Within r2SCAN+U+rVV10, CrOF (Pmmn) is found to have a largest local moment of 2.45 μB, a net magnetization of 0.00 T and an energy of the lowest non-ferromagnetic order relative to the ferromagnetic state of -1 meV per magnetic atom.
Within DFT (r2SCAN), Ba2Sc3Rh9 (P4/mmm) (remark: the magnetic order is undecided) is found to have a largest local moment of 0.16 μB, a net magnetization of 0.03 T, a modulus of the electron spin polarization P(E_F) of 7 % and an energy of the lowest non-ferromagnetic order relative to the ferromagnetic state of 0.0 meV per magnetic atom.
Within DFT (r2SCAN), UThTe₂ (#123) is found to have a largest local moment of 2.82 μB, a net magnetization of 0.00 T, a modulus of the electron spin polarization P(E_F) of 0.0 % and an energy of the lowest non-ferromagnetic order relative to the ferromagnetic state of -36 meV per magnetic atom.
Within DFT (r2SCAN), NbFeRa₂O₆ (#225) is found to have a largest local moment of 3.96 μB, a net magnetization of 0.00 T and an energy of the lowest non-ferromagnetic order relative to the ferromagnetic state of -29 meV per magnetic atom.
InRh₂Ce (#225) was studied in DFT-PBE, where its largest local moment equals 0.30 μB, its net magnetization equals 0.06 T, its modulus of the electron spin polarization P(E_F) equals 31 % and its energy of the lowest non-ferromagnetic order relative to the ferromagnetic state equals 2 meV per magnetic atom.
ULuSi (#129) was studied in DFT (r2SCAN), where its largest local moment equals 1.62 μB, its net magnetization equals 0.10 T, its modulus of the electron spin polarization P(E_F) equals 7 % and its energy of the lowest non-ferromagnetic order relative to the ferromagnetic state equals -14 meV per magnetic atom.
Within DFT (r2SCAN), AlRuU (#189) is found to have a largest local moment of 1.90 μB, a net magnetization of 0.45 T, a modulus of the electron spin polarization P(E_F) of 16 % and an energy of the lowest non-ferromagnetic order relative to the ferromagnetic state of 30 meV per magnetic atom.
Within DFT (r2SCAN), Tc₂ThB₂ (#70) (remark: the magnetic order is undecided) is found to have a largest local moment of 0.19 μB, a net magnetization of 0.08 T, a modulus of the electron spin polarization P(E_F) of 22 % and an energy of the lowest non-ferromagnetic order relative to the ferromagnetic state of 2 meV per magnetic atom.
Heusler MnNi₂Ge (#225) was studied in DFT (r2SCAN), where its largest local moment equals 3.68 μB, its net magnetization equals 1.06 T, its modulus of the electron spin polarization P(E_F) equals 21 % and its energy of the lowest non-ferromagnetic order relative to the ferromagnetic state equals 82 meV per magnetic atom.
ZnNi₄Tb (#216) was studied in DFT (r2SCAN) (remark: 4f moments left out), where its largest local moment equals 0.21 μB, its net magnetization equals 0.10 T, its modulus of the electron spin polarization P(E_F) equals 22 % and its energy of the lowest non-ferromagnetic order relative to the ferromagnetic state equals 6 meV per magnetic atom.
Within DFT (r2SCAN), LaMn2Si2 (I4/mmm) is found to have a largest local moment of 3.53 μB, a net magnetization of 0.00 T, a modulus of the electron spin polarization P(E_F) of 0.0 % and an energy of the lowest non-ferromagnetic order relative to the ferromagnetic state of -127 meV per magnetic atom. Experiment gives it an ordered moment of 2.74 μB (for Mn, 4.2 K, neutron powder diffraction) and a net moment of 0.688 μB/atom (give or take 0.08, the ferromagnetic component of a canted order, at 3 K, by neutron diffraction, on a powder).
Within DFT (r2SCAN), BeNi₅ (#10) (remark: the magnetic order is undecided) is found to have a largest local moment of 0.81 μB, a net magnetization of 0.54 T, a modulus of the electron spin polarization P(E_F) of 64 % and an energy of the lowest non-ferromagnetic order relative to the ferromagnetic state of 2 meV per magnetic atom.
AlZnFe₃B₃ (#63) was studied in DFT (r2SCAN) (remark: the magnetic order is undecided), where its largest local moment equals 1.61 μB, its net magnetization equals 0.68 T, its modulus of the electron spin polarization P(E_F) equals 54 % and its energy of the lowest non-ferromagnetic order relative to the ferromagnetic state equals 1.9 meV per magnetic atom.
GdBC (P-6m2) was studied in DFT-PBE, where its largest local moment equals 6.87 μB, its net magnetization equals 0.00 T, its modulus of the electron spin polarization P(E_F) equals 0.0 % and its energy of the lowest non-ferromagnetic order relative to the ferromagnetic state equals -1 meV per magnetic atom.
Within r2SCAN+rVV10, BaMnCuP2 (I-4m2) is found to have a largest local moment of 3.60 μB, a net magnetization of 0.47 T, a modulus of the electron spin polarization P(E_F) of 99 % and an energy of the lowest non-ferromagnetic order relative to the ferromagnetic state of 45.6 meV per magnetic atom.
Within DFT (r2SCAN), FeNbB (#189) is found to have a largest local moment of 1.82 μB, a net magnetization of 0.13 T, a modulus of the electron spin polarization P(E_F) of 28 % and an energy of the lowest non-ferromagnetic order relative to the ferromagnetic state of -128 meV per magnetic atom.
Ni₃LiO₆ (#12) was studied in r2SCAN+U (remark: the magnetic order is undecided), where its largest local moment equals 0.93 μB, its net magnetization equals 0.12 T and its energy of the lowest non-ferromagnetic order relative to the ferromagnetic state equals 0.0 meV per magnetic atom.
Within DFT (r2SCAN), Al₄UTh₂ (#71) is found to have a largest local moment of 2.67 μB, a net magnetization of 0.08 T, a modulus of the electron spin polarization P(E_F) of 1 % and an energy of the lowest non-ferromagnetic order relative to the ferromagnetic state of -63 meV per magnetic atom.
Within DFT (r2SCAN), Mo₆TlS₈ (#148) (remark: the magnetic order is undecided) is found to have a largest local moment of 0.10 μB, a net magnetization of 0.05 T, a modulus of the electron spin polarization P(E_F) of 20 % and an energy of the lowest non-ferromagnetic order relative to the ferromagnetic state of 0.0 meV per magnetic atom.
Rh2TiSn (Fm-3m) was studied in DFT (r2SCAN) (remark: the magnetic order is undecided), where its largest local moment equals 0.35 μB, its net magnetization equals 0.18 T, its modulus of the electron spin polarization P(E_F) equals 2 % and its energy of the lowest non-ferromagnetic order relative to the ferromagnetic state equals 3 meV per magnetic atom.
Ruddlesden-Popper FeSr₂O₄ was studied in DFT (r2SCAN) (remark: the magnetic order is undecided), where its largest local moment equals 3.10 μB, its net magnetization equals 0.48 T, its modulus of the electron spin polarization P(E_F) equals 32 % and its energy of the lowest non-ferromagnetic order relative to the ferromagnetic state equals 1 meV per magnetic atom. In experiments on FeSr2O4 (I4/mmm), the ordered moment is 2.65 μB (for Fe, 1.8 K, neutron powder diffraction).
FePbO₃ (#146) was studied in r2SCAN+U, where its largest local moment equals 3.94 μB, its net magnetization equals 0.00 T and its energy of the lowest non-ferromagnetic order relative to the ferromagnetic state equals -191 meV per magnetic atom. Measurements on FePbO3 (charge-ordered orthorhombic perovskite superstructure, Cmcm) find an ordered moment of 3.8 μB (for Fe, 2 K, neutron powder diffraction).
Within DFT (r2SCAN), Sn₃Ir₂RhTh₃ (#156) (remark: the magnetic order is undecided) is found to have a largest local moment of 0.16 μB, a net magnetization of 0.10 T, a modulus of the electron spin polarization P(E_F) of 25 % and an energy of the lowest non-ferromagnetic order relative to the ferromagnetic state of 3 meV per magnetic atom.
GdMn2Ge2 (I4/mmm) was studied in DFT (r2SCAN) (remark: the magnetic order is undecided), where its largest local moment equals 7.16 μB, its net magnetization equals 0.00 T, its modulus of the electron spin polarization P(E_F) equals 0.0 % and its energy of the lowest non-ferromagnetic order relative to the ferromagnetic state equals -51 meV per magnetic atom. When it is measured, the ordered moment is 7 μB (polycrystal, for Gd, 5 K, hot-neutron powder diffraction) and the saturation moment per atom is 0.72 μB (ThCr2Si2 type, 4.2 K, at 120 kOe).
Within DFT (r2SCAN), Li2Cr2CO2 (R-3m) is found to have a largest local moment of 2.37 μB, a net magnetization of 0.00 T and an energy of the lowest non-ferromagnetic order relative to the ferromagnetic state of -361 meV per magnetic atom.
Within DFT (r2SCAN), MnP-type CoAs is found to have a largest local moment of 0.38 μB, a net magnetization of 0.15 T, a modulus of the electron spin polarization P(E_F) of 48 % and an energy of the lowest non-ferromagnetic order relative to the ferromagnetic state of 11 meV per magnetic atom.
Within DFT (r2SCAN), CuCaSi (#194) (remark: the magnetic order is undecided) is found to have a largest local moment of 0.04 μB, a net magnetization of 0.04 T and a modulus of the electron spin polarization P(E_F) of 46 %.
Ir₆Gd₂C (#225) was studied in DFT (r2SCAN) (remark: the magnetic order is undecided), where its largest local moment equals 7.00 μB, its net magnetization equals 0.00 T, its modulus of the electron spin polarization P(E_F) equals 0.0 % and its energy of the lowest non-ferromagnetic order relative to the ferromagnetic state equals -4 meV per magnetic atom.
Within r2SCAN+rVV10, MnIBr (#10) is found to have a largest local moment of 4.50 μB, a net magnetization of 0.00 T and an energy of the lowest non-ferromagnetic order relative to the ferromagnetic state of -5 meV per magnetic atom.
MoThB₄ (#65) was studied in DFT (r2SCAN) (remark: the magnetic order is undecided), where its largest local moment equals 0.21 μB, its net magnetization equals 0.06 T, its modulus of the electron spin polarization P(E_F) equals 16 % and its energy of the lowest non-ferromagnetic order relative to the ferromagnetic state equals 0.0 meV per magnetic atom.
GaNi₂ (#10) was studied in DFT (r2SCAN) (remark: the magnetic order is undecided), where its largest local moment equals 0.35 μB, its net magnetization equals 0.07 T, its modulus of the electron spin polarization P(E_F) equals 20 % and its energy of the lowest non-ferromagnetic order relative to the ferromagnetic state equals 1 meV per magnetic atom.
Ag₂SbTeO₇ (#74) was studied in DFT (r2SCAN), where its largest local moment equals 0.52 μB, its net magnetization equals 0.10 T, its modulus of the electron spin polarization P(E_F) equals 75 % and its energy of the lowest non-ferromagnetic order relative to the ferromagnetic state equals 28 meV per magnetic atom.